Calculations on NiAs-type platinum monobismuthide with r2SCAN yield a mean atomic volume of 23.1 Å^3/atom. Experiment gives PtBi (P63/mmc) a volume of 22.13 Å³/atom (diffraction).

Calculations on SiGeSeS$_{3}$ (P1, No. 1) with PBEsol yield a mean atomic volume of 23.6 Å^3/atom.

With Stillinger-Weber (force field), we obtain for trigonal SSe2TeZn4 (P3m1) (-1% (0001) biaxial strain) a mean atomic volume of 23.4 Å^3/atom.

Calculations on Ag2CuPb (P-6m2) (at 4 GPa) with r2SCAN yield a mean atomic volume of 18.5 Å^3/atom.

With LDA, we obtain for rocksalt chromium nitride (remark: not the ground state) a mean atomic volume of 8.0 Å^3/atom. Experimentally, it has a volume of 8.92 Å³/atom (diffraction).

With MACE-MPA-0 (machine-learned potential), we obtain for TiGeO$_{4}$ (F$\bar{4}$3m, No. 216) a mean atomic volume of 23.1 Å^3/atom.

With GFN1-xTB (tight binding), we obtain for In$_{2}$GaBN$_{4}$ (Pm, No. 6) a mean atomic volume of 12.8 Å^3/atom.

With r2SCAN+D3(BJ)-ATM, we obtain for Sr$_{2}$HfSiO$_{6}$ (Fm$\bar{3}$m, No. 225) a mean atomic volume of 11.5 Å^3/atom.

Calculations on Li$_{4}$Zn$_{4}$AsP$_{3}$ (P$\bar{4}$3m, No. 215) with r2SCAN yield a mean atomic volume of 15.9 Å^3/atom.

With LDA, we obtain for Sc$_{6}$InN$_{7}$ (Immm, No. 71) (at 3 GPa) a mean atomic volume of 11.0 Å^3/atom.

With PBEsol, we obtain for Sr2BiNbO6 (Pmm2) (at 8 GPa) a mean atomic volume of 14.8 Å^3/atom.

With PBEsol, we obtain for InB$_{2}$N$_{2}$P (P3m1, No. 156) a mean atomic volume of 11.0 Å^3/atom.